LaB3O6 in C2/c, compare: structure by GGA-PBE → volume per atom (PBE) 10.83 Å3/atom, energy of formation calculated with the PBE functional -2.754 eV atom⁻¹ [experimental value: volume 10.60 Å³/atom (diffraction)]